formula	symmetry	theory	remark	result	expt.
LaAlF6	Fm-3m	r2SCAN+D3(BJ)	-	ε(0) 6	-
chalcopyrite silver thiogallate	-	DFT-PBEsol	doubtful	ε(0) 10	static permittivity = 8.41 (average over crystal directions)
CaHgO2	R-3m	DFT-HSE06	-	a 3.608 Å; cell length c 18.76 Å; volumetric mass density 6.421 g/cc; average distance from each atom to its closest neighbor 2.076 Å; min. Ca–1NN distance 2.381 Å; maximum first-shell bond length around calcium 2.381 Å	-
Ti3Fe2Ga3	P-62m	MACE-MPA-0 (machine-learned potential)	-	Hill-averaged shear modulus GH 62.55 GPa; E_Hill 158.8 GPa; single-crystal elastic constant C11 203.9 GPa; single-crystal elastic constant C12 94.65 GPa; single-crystal elastic constant C13 68.13 GPa; single-crystal elastic constant C33 173.8 GPa	-